First-principles data

Hg2Be2SeTe3 [P3m1] by MACE-MPA-0 (machine-learned potential) -> volume 28 Å³/atom
LaNi4Al2 [I4/mmm] by MACE-MPA-0 (machine-learned potential) -> volume 15 Å³/atom
LuCo3CuC [P6/mmm], -0.8% uniaxial strain along [0001] by r2SCAN -> volume 12 Å³/atom
Zn4PbTe5 [R-3m] by PBEsol -> volume 24 Å³/atom
monoclinic Ta₂Ge₃ [C2/m, #12] by r2SCAN -> volume 16 Å³/atom
TiRh2Ga [Fm-3m] by r2SCAN-L -> volume 14 Å³/atom
orthorhombic YLuTa₂N₄O₂ [Fmm2, #42] by PBEsol -> volume 12 Å³/atom
rhombohedral CsOsF₆ (caesium hexafluoroosmate(V)) [R3̄m, #166], uniaxially strained by -0.5% along [11̄00] by PBEsol -> volume 18 Å³/atom
trigonal GeAs₄STe₆ [P3̄m1, #164] by r2SCAN+rVV10 -> volume 27 Å³/atom
orthorhombic RuCo₂IrRh₂Al₆ [Fmm2, #42] by r2SCAN -> volume 13 Å³/atom
orthorhombic ZnIn₂SnSb₄ [Amm2, #38] by PET-OMAD-S+D3(BJ) (machine-learned potential) -> volume 31 Å³/atom
Cr2Mn3Al [P4/mmm], at 7.5 GPa by r2SCAN -> volume 11 Å³/atom
orthorhombic SrFeN₂ [Cmce, #64] by r2SCAN -> volume 14 Å³/atom
rhombohedral Sc₅Hf₃As₈ [R3̄m, #166] by r2SCAN -> volume 20 Å³/atom
orthorhombic NiCo₃Si₈ [Cmmm, #65] by GFN1-xTB (tight binding) -> volume 14 Å³/atom
monoclinic Ag₃P₁₁ [Cm, #8] by PBEsol -> volume 20 Å³/atom; vs lab value: volume 20.31 Å³/atom (diffraction)
C4H12Cl2CuN20 [P4nc] by SevenNet-l3i5+D3(BJ) (machine-learned potential) -> volume 10 Å³/atom; vs lab value: volume 10.27 Å³/atom (294 K, diffraction)
tetragonal ordered MnGa₀.₅Al₀.₅ [P4/mmm, #123] by MACE-MPA-0 (machine-learned potential) -> volume 14 Å³/atom
tetragonal TiGe₂ (titanium digermanide) [I4/mmm, #139] by r2SCAN -> volume 16 Å³/atom; vs lab value: TiGe2 (Fddd): volume 15.97 Å³/atom (diffraction)
tetragonal TiN (titanium(III) nitride) [I4/mmm, #139] by PBEsol -> volume 9 Å³/atom; vs lab value: TiN (Fm-3m): volume 9.51 Å³/atom (diffraction)
Nb5In3 [Cmmm] by PET-OMAD-S (machine-learned potential) -> volume 19 Å³/atom
orthorhombic Cd₂HgS₃ [Imm2, #44] by GAM -> volume 27 Å³/atom
monoclinic Ti₄Ni₄GeSi₃ [Pm, #6], uniaxially strained by +0.5% along [100] by PBEsol -> volume 13 Å³/atom
monoclinic NiAl₂S₄ [C2/m, #12] by r2SCAN -> volume 17 Å³/atom